| Compound | Symmetry | System | measured | Method | Remark | Result |
|---|---|---|---|---|---|---|
| ordered NaGaS₀.₅Se₁.₅ | R3m | - | - | rVV10 | - | volume 26.7 Å³/atom |
| Be₃Zn₅S₈ | P3m1 | - | - | PBEsol | doubtful | mean lattice thermal conductivity at 300 K 18.79 W/(m K); lattice thermal conductivity along the c axis at 300 K 15.03 W/(m K) |
| ordered Ba₀.₅Sr₀.₅O | P4/mmm | - | - | PBEsol | - | volume 18.9 Å³/atom |
| CsKNaH₂F | I4mm | - | - | LDA | - | volume 20.5 Å³/atom |
| NbTiZnIn | P4mm | - | - | r²SCAN | - | phonon-limited resistivity at 300 K 18.0 μΩ cm |
| ordered Ga₀.₂₅Al₀.₇₅As | P4̄3m | under biaxial strain of +3% in the (001) plane | - | revTPSS | - | volume 23.6 Å³/atom |
| CSe₂ (carbon diselenide) | Cmce | P = 6 GPa | - | SCAN+rVV10 | - | calculated band gap 0.92 eV |
| CdPtNiZn | I-4m2 | - | - | PET-OMat-S (machine-learned potential) | - | bulk modulus 139 GPa |
| Pb₂Sn₂HgS₅ | Cm | under biaxial strain of +1.5% in the (010) plane, other dimensions fixed | - | r²SCAN | - | calculated smallest direct gap 0.880 eV |
| La2AgAuIn2Ga4 | C2 | - | - | r²SCAN | without LO-TO splitting | top optical phonon 223 cm-1 |
| L12 FePt₃ | - | uniaxial strain ∥ [110]: -1.5% | - | r²SCAN | not the ground state | lowest optical phonon at the zone centre (negative if imaginary) 102.7 cm⁻¹ |
| ordered Mg₀.₂₅Cd₀.₇₅Se₀.₇₅S₀.₂₅ | R3m | - | - | HSE06 | - | calculated band gap 2.09 eV |
| CaF2-type nickel disilicide | - | under biaxial strain of +1.2% in the (111) plane | - | r2SCAN+rVV10 | - | calculated band gap 0.00 eV |
| MgPb₅SSe₅ | P2/m | - | - | r²SCAN | without LO-TO splitting | top optical phonon 207 cm-1 |
| CsK₂TlCl₄ | P2/m | under biaxial strain of +0.8% in the (001) plane | - | HSE06 | - | calculated band gap 5.10 eV |
| TaNi₄Ga | F4̄3m | - | - | PET-OMat-S (machine-learned potential) | without LO-TO splitting | top optical phonon 418 cm-1 |
| β-diniobium nitride | - | - | formation enthalpy -0.8832 eV/atom (298.15 K, combustion bomb calorimetry) | PET-OMat-S (machine-learned potential) | - | energy of formation -0.88 eV/atom |
| MgCuO2 | Cmme | +3% uniaxial strain along [010] | - | r²SCAN | without LO-TO splitting | top optical phonon 539 cm-1 |
| Ta3Pt | Pm-3n | - | - | EAM (force field) | - | longitudinal speed of sound in a polycrystal 3.808 km/s; transverse speed of sound in a polycrystal 1.739 km/s; elastic Debye temperature 222.2 K |
| Ti2TaRh3 | P4/mmm | - | - | HSE06 | - | density of states within about 0.2 eV of the Fermi level 0.620 states/eV per atom |
| Mn₃Ag₃O₄ | R3̄m | - | - | HSE06 | not the ground state | density of states within about 0.2 eV of the Fermi level 0.102 states/eV per atom; spin polarisation near the Fermi level -99.37 %; largest spin moment on one atom 3.973 μB |
| MnFeZn₄ | P4/mmm | - | - | HSE06 | - | transverse speed of sound in a polycrystal 2.780 km/s; elastic Debye temperature 376.7 K |
| D019 MoCo3 | P63/mmc | - | - | PBEsol | - | net moment 0.19 μB/atom |
| ZrPtPdIn | Imm2 | - | - | r²SCAN | - | volume 17.9 Å³/atom |